Task: estimate the GGA-PBEsol result for sulfur on the arsenic site (S_As) (4-fold site) in tetragonal Zn4ZrSb2As2 (space group P4/mmm) (S doping level: 25%).
Answer: DOS within ~0.4 eV of EF 0.332 states/eV per atom

Task: estimate the r2SCAN+D4 result for a (11-20) slab of trigonal HgZnSSe (space group P3m1) (8.1 Å thick film).
Answer: electron affinity (EA) 4.25 eV

Task: estimate the r2SCAN+D3(BJ) result for the neutral oxygen vacancy (V_O) in tetragonal MgSn3O4 (space group I4mm) (32 atoms/cell).
Answer: avg. 1NN radial relaxation around the defect (+ outward, − inward) -0.024 Å and largest host-atom relaxation distance 0.142 Å

Q: What does r²SCAN give for a (010) slab of orthorhombic Sc4AlN5 (space group Immm) (6.7 Å thick film)?
A: The ionization potential is 3.80 eV.

Q: What does r²SCAN give for phosphorus on the nitrogen site (P_N) (site 2 of 3) in monoclinic HfTiNbN3 (space group C2) (sublattice concentration 1/15)?
A: The DOS within ~0.4 eV of EF is 0.370 states/eV per atom.

Task: estimate the r²SCAN result for neutral silicon on the tin site (Si_Sn) (site 2 of 2) in trigonal GeSi2C2Sn (space group P3m1) (36-atom supercell, elemental reference states).
Answer: formation energy -1.46 eV

Task: estimate the r²SCAN result for PbSi3C3Sn (space group Pm).
Answer: DOS within ~0.4 eV of EF 0.152 states/eV per atom

Q: What does GGA-PBEsol give for a (100) slab of orthorhombic CoNiB2 (space group Pmn2_1) (8.9 Å thick film)?
A: The electronic density of states at the Fermi level N(EF) is 0.585 states/eV per atom.

Task: estimate the GGA-PBE result for the (11-20) surface of W2Ag (space group P-3m1) (6.9 Å film).
Answer: avg. NN distance rNN 2.651 Å, geometric slab thickness excluding atomic radii 5.241 Å and minimum interatomic distance 2.643 Å

Task: estimate the GGA-PBE result for the neutral fluorine vacancy (V_F) in cubic CaMgRb2F6 (space group Fm-3m) (30 atoms/cell).
Answer: avg. 1NN radial relaxation around the defect (+ outward, − inward) 0.024 Å and largest host-atom relaxation distance 0.042 Å

Q: What does GGA-PBEsol give for a (11-20) slab of trigonal Pb3S2Se (space group P-3m1) (8.4 Å thick film)?
A: The avg. NN distance rNN is 2.747 Å, the geometric slab thickness excluding atomic radii is 6.334 Å and the minimum interatomic distance is 2.719 Å.

Task: estimate the GGA-PBE result for the (100) surface of SnO2 (space group P42/nmc) (7.2 Å film).
Answer: surface energy 0.83 J/m²

Task: estimate the r²SCAN result for a neutral hydrogen interstitial defect (H_i) in TiP-type zirconium monoarsenide (space group P6_3/mmc) (32 atoms/cell).
Answer: DOS within ~0.4 eV of EF 0.362 states/eV per atom

Q: What does MACE-MPA-0 (machine-learned potential) give for a neutral lattice vacancy (V_Si) in hexagonal diamond elemental silicon (36-atom supercell, elemental reference states)?
A: The formation energy is 2.74 eV.
Experimentally, Si (Fd-3m) has a vacancy formation energy of 3.6 eV (error 0.2 eV).

Task: estimate the PBE0@PBE result for neutral silicon on the germanium site (Si_Ge) (site 3 of 3) in trigonal GeSi3 (space group P3m1) (48 atoms/cell).
Answer: theoretical widest gap in the density of states around EF 1.511 eV and theoretical E_gap (HOMO-LUMO) 1.511 eV

Q: What does PET-OMat-S+D3(BJ) (machine-learned potential) give for perovskite calcium metastannate?
A: The V/N is 12.6 Å³ per atom.
Experiment gives it a volume of 12.42 Å³/atom (diffraction).

Q: What does HSE06@PBE give for a (010) slab of monoclinic Ga3AlN2P2 (space group Cm) (3.5 Å thick film)?
A: The electron affinity (EA) is 3.00 eV.

Task: estimate the GGA-PBE result for O substituting for C (next to 2 Nb and 4 Ta) in TaNbCN (space group Pm) (12.5% O).
Answer: DOS within ~0.4 eV of EF 0.425 states/eV per atom

Q: What does GGA-PBEsol give for a neutral hydrogen interstitial defect (H_i) in trigonal Al2PAs (space group P3m1) (48 atoms/cell)?
A: The largest host-atom relaxation distance is 0.632 Å.

Q: What does GGA-PBEsol give for a (001) slab of monoclinic Au3Cd2 (space group C2/m) (4.7 Å thick film)?
A: The WF is 4.31 eV.

Q: What does GGA-PBE give for a (10-10) slab of hexagonal LiZrTa (space group P6_3/mmc) (16.5 Å thick film)?
A: The WF is 3.39 eV.

Task: estimate the GGA-PBEsol result for orthorhombic Co3Ag3Sn2 (space group Pmm2).
Answer: ρ 9.965 g/cm³, avg. NN distance rNN 2.635 Å, a-axis lattice constant 4.515 Å, unit-cell edge length b 5.670 Å, c 4.803 Å and mean nearest-neighbour (NN) distance of silver for a coordination number of 12 2.806 Å

Q: What does GGA-PBEsol give for orthorhombic IrPdGe2 (space group Pmc2_1)?
A: The lowest q = 0 optical phonon frequency ν_opt (minus sign if imaginary) is 79.07 1/cm.

Task: estimate the PBE+D3(BJ) result for a 2D slab of monoclinic Hf2ZrSe3Te3 (space group Cm) (1 monolayer).
Answer: cleavage energy Ecl 0.44 J/m²

Q: What does GGA-PBEsol give for delafossite AuAlO2 (space group R-3m)?
A: The V/N is 11.1 Å³ per atom.

Task: estimate the PET-MAD-S 1.6 (machine-learned potential) result for monoclinic Cu4BiP3S4 (space group Pm).
Answer: G_VRH 28.33 GPa, Young's modulus (Voigt–Reuss–Hill average) 75.10 GPa and ω_max(Γ) of the simulation cell 451.2 1/cm

Task: estimate the r2SCAN0 result for Au substituting for Mg (site 2 of 3) in LiMg6GaO8 (space group P4/mmm) (1 in 12).
Answer: theoretical E_gap (HOMO-LUMO) 2.351 eV, cell spin magnetic moment 1 Bohr magnetons and maximum spin magnetic moment on a single atom 0.561 Bohr magnetons

Q: What does PBE+D3(BJ) give for a sheet of ScSbSeTe2 (space group R3m) (2 layers)?
A: The avg. NN distance rNN is 2.880 Å, the geometric thickness (center to center of the outermost atoms) is 16.77 Å and the mean interlayer distance is 9.873 Å.

Task: estimate the GGA-PBEsol result for a (10-10) slab of trigonal WMoC2 (space group P-3m1) (5.1 Å thick film).
Answer: DOS within ~0.2 eV of EF 0.721 states/eV per atom

Task: estimate the GGA-PBE result for a (11-20) slab of rhombohedral Li2NbBiO6 (space group R-3) (5.3 Å thick film).
Answer: ionization potential 6.75 eV

Task: estimate the GGA-PBE result for a neutral native tin interstitial (Sn_i) in trigonal Ge3Sn (space group P3m1) (32 atoms/cell).
Answer: largest host-atom relaxation distance 2.813 Å

Q: What does WC give for the (001) surface of fcc Ir (space group Fm-3m) (13.4 Å film)?
A: The DOS within ~0.2 eV of EF is 1.079 states/eV per atom.